DFT results

At the DFT-PBE level, a two-dimensional (2D) nanosheet of GeSe (uniaxial Δa/a<sub>0</sub> = +6% at fixed transverse dimensions, with a the shortest lattice vector) shows a calculated band gap of 0.98 eV. According to r2SCAN+D3(BJ), CsAuF2 [R-3m] has a calculated band gap of 0.74 eV. According to optB88-vdW, trigonal PbGeCO [P3m1] (lattice parameters set to PbSnCO values) has a calculated band gap of 0.17 eV. According to HSEsol, a sheet of WSSe has a calculated band gap of 2.22 eV. At the GW (G0W0@PBE) level, zinc-blende GaP [F-43m] shows a calculated band gap of 2.20 eV. When GaP (F-43m) is measured, the band gap is 2.26 eV (approximate). At the PBE+D3 level, BiTeCl [P63mc] (+1.6% biaxial strain in the (0001) plane, other dimensions held) shows a calculated band gap of 1.16 eV. Measurements on unstrained BiTeCl (polar hexagonal layered, P63mc) find a band gap of 0.7 eV (optical spectroscopy). At the PBE0@PBE level, α-cristobalite SiO<sub>2</sub> (uniaxial [110] strain of +2%) shows a calculated band gap of 7.98 eV. As measured, unstrained SiO2 (amorphous, fused silica) has a band gap of 9.0 eV (298 K). According to rev-vdW-DF2, hexagonal GaB<sub>5</sub>N<sub>6</sub> [P-62m] (-2.4% biaxial strain in (11-20), no Poisson relaxation) has a calculated band gap of 3.86 eV. According to DFT-PBEsol, NaAsSeTe [P3m1] has a calculated band gap of 0.59 eV. At the DFT-PBE level, monoclinic TiWNi<sub>4</sub> [C2/m] (-2% (010) biaxial strain) shows a calculated band gap of 0.00 eV. At the DFT (LDA) level, monoclinic P<sub>2</sub>SiWO<sub>8</sub> [Pm] shows a calculated band gap of 0.82 eV. At the DFT-HSE06 level, pyrochlore Bi<sub>2</sub>Os<sub>2</sub>O<sub>7</sub> (+1.5% (001) biaxial strain) shows a calculated band gap of 0.00 eV.